First-principles data

1. GaAl2P3 (P3m1), -2.4% biaxial strain in the (0001) plane, other dimensions held: PET-OMat-S+D3(BJ) (machine-learned potential) total energy per atom referenced to zero strain 16.46 meV per atom, half-trace of the in-plane stress tensor (compression negative) -5.677 GPa
2. NiFe (C2/c, no. 15): DFT (PBEsol) volume per atom 11 Å³ per atom [experiment: NiFe (P4/mmm): volume 11.49 Å³/atom (diffraction)]
3. ordered Sc<sub>0.5</sub>In<sub>0.5</sub>N (Cm, no. 8): DFT (PBE) hole effective mass (harmonic mean over directions) 0.671 mₑ
4. Mg<sub>3</sub>CdZn<sub>2</sub>O<sub>6</sub> (P3m1, no. 156), (0001)-plane biaxial strain: +1%: DFT (PBE) calculated band-gap energy 0.9 eV
5. CaPbHfTiO<sub>6</sub> (Pm, no. 6), under 12 GPa pressure: DFT (r2SCAN) (remark: doubtful: the cells may differ in a second way, such as a distortion that only some of them made, so their differences needn't come from the stated change) unit-cell edge length a 3.895 Å, unit-cell parameter b 3.894 Å, cell length c 7.975 Å, ρ<sub>calc</sub> 7.820 g cm⁻³, average nearest-neighbour interatomic distance 2.030 Å, shortest O–neighbor distance in the first coordination shell 1.764 Å
6. NbPtSe<sub>4</sub> (P2/m, no. 10): DFT (PBE) (remark: doubtful: it includes the strain energy of another functional's geometry) ΔE<sub>f</sub> -0.4 eV/atom
7. ordered ThNBr<sub>0.5</sub>Cl<sub>0.5</sub> (P2<sub>1</sub>/m, no. 11), (001)-plane biaxial strain: -1.5%: DFT (r2SCAN) volume per atom 20 Å³ per atom
8. SnTeO<sub>4</sub> (Cmmm, no. 65): DFT (PBEsol) ΔE<sub>f</sub> -1.3 eV/atom
9. MgV<sub>2</sub>O<sub>4</sub> (I4<sub>1</sub>/a, no. 88): DFT (r2SCAN) net spin moment 0.6 μB per atom
10. VSbO<sub>2</sub>Se<sub>2</sub> (Cmmm, no. 65): DFT (PBEsol) maximum spin magnetic moment on a single atom 0.233 μB
11. delta-TaN (Fm-3m, no. 225): DFT (PBEsol) B<sub>0</sub> 359 GPa [experiment: TaN (phase not stated): bulk modulus 288 GPa]
12. CsLuS<sub>2</sub> (P6<sub>3</sub>/mmc, no. 194), (0001)-plane biaxial strain: -3%: PET-OMAD-S+D3(BJ) (machine-learned potential) volume per atom 24 Å³ per atom
13. B<sub>3</sub>P<sub>2</sub>As (I-4m2, no. 119), +0.5% [100] uniaxial strain: GW (G0W0 from PBE) calculated band-gap energy 1.8 eV
14. CdInGaSe4 (I-4): DFT (PBE) calculated smallest direct gap 1.105 eV
15. hexagonal VReS2Te2 (P-6m2, hexagonal), +2% (0001) biaxial strain: PBE+D3(BJ) DOS near E<sub>F</sub> (about ±0.2 eV) 0.620 states/eV per atom, total energy per atom referenced to zero strain 8.816 meV per atom, half-trace of the in-plane stress tensor (compression negative) 3.441 GPa
16. CuAgCl2 (P-4m2): DFT (PBE) (remark: doubtful: it includes the strain energy of another functional's geometry) ΔE<sub>f</sub> -0.4 eV/atom